compound & space group & system & observed & theory & computed VBM–CBM gap [eV] \\
\hline
wurtzite SnC & - & - & - & GW (G0W0 from PBE) & 1.34 \\
tetragonal K₂HgO₂ & I4/mmm, tetragonal & +0.5% strain applied along the [110] axis & - & HSE06@PBE & 3.58 \\
CdAl & R-3m & - & - & optB88-vdW & 0.00 \\
cubic CdS & F4̄3m, cubic & - & band gap = 2.42 eV (sphalerite, 298 K) & GW (G0W0 from PBE) & 1.87 \\
orthorhombic Sn₂GeSiO₈ & Cmmm, orthorhombic & +1.2% strain applied along the [001] axis & - & GW (G0W0 from PBE) & 3.09 \\
tetragonal Li₂SrTa₂O₇ & I4/mmm, tetragonal & (001) plane strained biaxially by +2.4%, remaining dimensions unchanged & unstrained Li2SrTa2O7 (I4/mmm): band gap = 3.9 eV (powder, diffuse reflectance) & AM05 & 2.07 \\
orthorhombic InGa₃As₃Sb & Amm2, orthorhombic & +1.5% shear, axes [010] and [100] & - & TPSS & 0.00 \\
cubic RbO₄Cl & F4̄3m, cubic & - & - & GW (G0W0 from PBEsol) & 8.54 \\
cubic MgCdAl₄O₈ & F4̄3m, cubic & - & - & PBE & 3.50 \\
trigonal ordered ZrS₁.₅Se₀.₅ & P3m1, trigonal & - & - & GW (G0W0 from PBE) & 1.14 \\
tetragonal La₂NiIn₅Ga₅ & I4̄m2, tetragonal & - & - & r2SCAN & 0.00 \\
cubic Ni₂CuSn & F4̄3m, cubic & external pressure of 1.5 GPa & - & optB86b-vdW & 0.00 \\
Cu2GaScO4 & P-3m1 & - & - & GW (G0W0 from PBE) & 2.21 \\
YInN2 & P4/nmm & - & - & PBE & 0.75 \\
ordered HfSe₀.₇₅S₁.₂₅ & - & atomically thin sheet & - & HSE06@PBE & 1.52 \\
tetragonal InGa₂PBi₂ & I4̄m2, tetragonal & +1.5% (001) biaxial strain & - & PBEsol & 0.00 \\
rhombohedral RbLiClBr & R3m, rhombohedral & - & - & B3LYP & 5.99 \\
rhombohedral ordered Mg₀.₇₅Zn₀.₂₅O & R3̄m, rhombohedral & - & - & HSE03 & 4.92 \\
tetragonal LuCoMnSi₂ & I4̄m2, tetragonal & - & - & PBEsol & 0.00 \\
trigonal CdMgSSe & P3m1, trigonal & - & - & HSE06 & 2.33 \\
TiWCB & R3m & on the lattice of TiWCN & - & WC & 0.00 \\
8H-SiC & - & +1% (0001) biaxial strain & unstrained SiC (8-layer polytype, P63mc): band gap = 2.8 eV (optical) & HSE06@PBE & 2.64 \\
rhombohedral Li₁₆Nb₂N₈O & R3̄, rhombohedral & - & - & TPSS & 3.45 \\
tetragonal ZnP₄ & P4₁2₁2, tetragonal & - & - & LAK & 1.19 \\